DFT results

Q: What does r²SCAN give for BaPtGe3 in I4mm, No. 107?
A: The calculated bandgap energy is 0.00 eV.

Q: What does r2SCAN+rVV10 give for tetragonal perovskite KNbO3?
A: The formation energy per atom is -2.83 eV per atom.
Measurements on KNbO3 (orthorhombic perovskite, Amm2) find a formation enthalpy of -1336 kJ/mol (powder, 298 K, oxide melt solution calorimetry with thermochemical cycle).

Q: What does PBE give for LiBe2H5 in Pmc21, No. 26?
A: The formation energy per atom is -0.11 eV per atom.

Task: estimate the r2SCAN+rVV10 result for La2ICl2 in C2/m, No. 12.
Answer: formation energy per atom -1.99 eV per atom

Q: What does PBEsol give for Sr2Ni2GeN in Immm, No. 71?
A: The calculated bandgap energy is 0.00 eV.

Q: What does HSE06 give for LiMg2InS4 in Pmn21?
A: The calculated bandgap energy is 3.87 eV.

Q: What does r²SCAN give for NaEuW2O6 in Imm2, No. 44?
A: The volume per atom is 12.1 Å³ per atom.

Q: What does PBE give for VIr7 in P4/mmm, No. 123?
A: The theoretical density is 20.26 g cm⁻³, the cohesive energy is 7.31 eV per atom and the N(E_F) is 0.89 per eV per atom.

Q: What does r2SCAN+rVV10 give for PbBi2O4 in C2/m?
A: The calculated bandgap energy is 2.65 eV.

Task: estimate the r²SCAN result for TaTc2Si in Fm-3m.
Answer: theoretical density 11.63 g cm⁻³, energy above the lowest-energy combination of other phases 15 meV atom⁻¹, cohesive energy 6.82 eV per atom and N(E_F) 0.56 per eV per atom

Task: estimate the r²SCAN result for IrO(OH) in Pmn21.
Answer: theoretical density 11.09 g cm⁻³ and energy above the lowest-energy combination of other phases 112 meV atom⁻¹

Q: What does r²SCAN give for K2C3O7 in P21, No. 4?
A: The volume per atom is 15.0 Å³ per atom.